Calculations on CdZnS2 [R3m] (-1% biaxial strain in the (0001) plane) with PET-OMAD-S (machine-learned potential) yield a volume of 21.6 Å³ per atom.

Calculations on MoSeTe [P63mc] (+0.8% biaxial strain in the (0001) plane) with LDA yield a volume of 21.8 Å³ per atom.

With PBEsol, we obtain for Mg2SnGeO6 [Cm] (-1.5% biaxial strain in the (100) plane) a volume of 11.7 Å³ per atom.

Calculations on K3GdO3 [C2/m] with PBE+U yield a volume of 23.1 Å³ per atom.

With r2SCAN, we obtain for SrCo2As2 [I4/mmm] a volume of 18.1 Å³ per atom.

Calculations on ordered NbS1.5Se0.5 [P3m1] with PBE+D3(BJ) yield a volume of 19.3 Å³ per atom.

Calculations on aluminium with MACE-MPA-0 (machine-learned potential) yield a volume of 16.5 Å³ per atom. In the lab, it shows a volume of 16.60 Å³/atom (diffraction).

Calculations on BaSrZr2O6 [R3m] with PBEsol yield a volume of 14.4 Å³ per atom.

Calculations on zinc blende gallium mononitride [F-43m] with GFN1-xTB (tight binding) yield a volume of 12.9 Å³ per atom. As measured, GaN (P63mc) has a volume of 11.52 Å³/atom (diffraction).

With MACE-MPA-0 (machine-learned potential), we obtain for PdNi3 [C2/m] (+2.4% uniaxial strain along [001]) a volume of 12.2 Å³ per atom.

With SevenNet-l3i5 (machine-learned potential), we obtain for PbSb2O6 [P-31m] (at 6 GPa) a volume of 14.3 Å³ per atom. When PbSb2O6 (P-31m) at ambient pressure is measured, the volume is 14.49 Å³/atom (diffraction).

With PBEsol, we obtain for HfTaCN [Pmn2_1] a volume of 11.5 Å³ per atom.

With MACE-MPA-0 (machine-learned potential), we obtain for zinc tin trioxide [C2/m] (+3% uniaxial strain along [001]) a volume of 12.9 Å³ per atom.

With PBEsol, we obtain for Sr2HfZrO6 [P4/mmm] (at 5 GPa) a volume of 13.6 Å³ per atom.

Calculations on TaW6Mo [P2/m] (-1% biaxial strain in the (001) plane) with PBE yield a volume of 16.0 Å³ per atom.

With MACE-MPA-0 (machine-learned potential), we obtain for YNbSe4 [P-4m2] (remark: doubtful) a volume of 24.1 Å³ per atom.

Calculations on cubic Laves phase yttrium dialuminide (+1% biaxial strain in the (001) plane) with PET-MAD-S 1.6 (machine-learned potential) yield a volume of 20.6 Å³ per atom.

With AM05, we obtain for normal spinel magnesium indate a volume of 12.8 Å³ per atom.

Calculations on indium monoantimonide with PET-OMat-S (machine-learned potential) yield a volume of 36.5 Å³ per atom. Experimentally, it has a volume of 33.85 Å³/atom (diffraction).

Calculations on CuPt-ordered Al0.5Ga0.5As [R3m] with GFN1-xTB (tight binding) yield a volume of 22.8 Å³ per atom.

With PBEsol, we obtain for AuAg2In2 [Aea2] (at 8 GPa) a volume of 19.0 Å³ per atom.

Calculations on MnP-type FeAs [Pnma] (-1.2% biaxial strain in the (010) plane) with PBE yield a volume of 13.4 Å³ per atom. As measured, unstrained FeAs (Pnma) has a volume of 13.81 Å³/atom (diffraction).

With PET-MAD-S 1.6 (machine-learned potential), we obtain for ordered Sn0.125Si0.875 [P3m1] a volume of 21.8 Å³ per atom.

Calculations on Hg2Zn6S7Se [P3m1] with SevenNet-0 (machine-learned potential) yield a volume of 22.2 Å³ per atom.